Mg3ZnS4 (space group P-43m), neutral Zn vacancy, Zn-rich by r2SCAN meta-GGA -> defect formation energy 5.32 eV
Zr<sub>3</sub>TiO (space group Pm-3m, cubic) by r2SCAN+rVV10 -> density 6.30 g/cm³, energy above competing phases 77 meV/atom, cohesive energy 6.33 eV/atom, states at Fermi level 0.79 per eV per atom
BeB<sub>2</sub>C<sub>2</sub> (010) (space group Pmmn, orthorhombic) by band alignment in G0W0 (on r2SCAN's bands) -> ionisation energy by G0W0 at the most stable face 4.74 eV, electron affinity by G0W0 3.40 eV
Ta<sub>9</sub>Nb<sub>18</sub>CoB<sub>36</sub> (space group Imm2, orthorhombic), no spin by r2SCAN meta-GGA -> density 9.27 g/cm³, cohesive energy 7.20 eV/atom, states at Fermi level 0.284 per eV per atom
In16Nb15MoO48 (space group P1) by r2SCAN+rVV10 -> bulk modulus 37 GPa
Hf2SnN MAX phase (space group P63/mmc) by r2SCAN meta-GGA -> energy of the cheapest swap of two unlike atoms 3.24 eV
pseudowollastonite-type SrGeO3 (space group C2/c) by HSE06 hybrid DFT -> calculated least direct gap 5.37 eV, calculated band gap with spin-orbit coupling 5.32 eV, density 4.30 g/cm³, energy above competing phases -57 meV/atom [experimental value: band gap 5.2 eV (optical transmission); SrGeO3 (cubic perovskite, Pm-3m): smallest direct gap 3.5 eV; SrGeO3 (triclinic, P-1): density 4.47 g/cm³ (direct density measurement)]
Pb<sub>4</sub>Sn<sub>11</sub>VTe<sub>16</sub> (space group Cm, monoclinic) by r2SCAN+rVV10 (remark: the magnetic order is undecided) -> largest atomic moment 2.71 μB, magnetisation 0.03 T, size of the spin polarisation at Fermi level 48 %, lead of parallel spins over the best other order 0.0 meV per magnetic atom
Sr<sub>3</sub>Al<sub>3</sub>Ge<sub>2</sub>SbO<sub>14</sub> (space group P321, trigonal) by r2SCAN meta-GGA -> density 4.59 g/cm³, energy above competing phases -26 meV/atom, cohesive energy 5.65 eV/atom
Nb3AlC (space group Cmcm), interstitial C by r2SCAN meta-GGA -> binding energy of one added C atom -0.51 eV, volume that one added C atom takes up 7.7 Å³, change of the cell's net moment with one C atom added 0.00 μB
Al<sub>2</sub>WO<sub>6</sub> (space group P-31m, trigonal) by r2SCAN+U -> volume 9.3 Å³ per atom
UZr<sub>2</sub>N<sub>3</sub> (space group P-3m1, trigonal), temperature: 300 by Boltzmann equation in r2SCAN (remark: without scattering by electrons or spins; metallic, and in good metals electrons carry most of the heat; the lattice part leaves out scattering by electrons, so may be too high) -> mean lattice thermal conductivity at 300 K by the Boltzmann equation in r2SCAN 31.58 W/(m K), lattice thermal conductivity in its worst direction at 300 K by the Boltzmann equation in r2SCAN 13.31 W/(m K), ratio of the best direction's lattice thermal conductivity to the worst's at 300 K by the Boltzmann equation in r2SCAN 3.06
L12 GdAl<sub>3</sub> (221) by r2SCAN meta-GGA -> surface energy 1.14 J/m²
Gd<sub>5</sub>Pd<sub>2</sub>Sb (space group I4/mcm, tetragonal) by r2SCAN meta-GGA -> largest atomic moment 7.36 μB, magnetisation 2.17 T, size of the spin polarisation at Fermi level 43 %, lead of parallel spins over the best other order 13 meV per magnetic atom
HfRh<sub>3</sub>Ge<sub>2</sub> (0001) (space group P6<sub>3</sub>/mmc, hexagonal) by r2SCAN meta-GGA -> surface energy 1.64 J/m²
ZnTi<sub>6</sub>N<sub>4</sub> (space group Cmcm, orthorhombic), O at an interstitial site (O<sub>i</sub>) by r2SCAN meta-GGA -> binding energy of one added O atom 3.29 eV, volume that one added O atom takes up 7.9 Å³, change of the cell's net moment with one O atom added 0.00 μB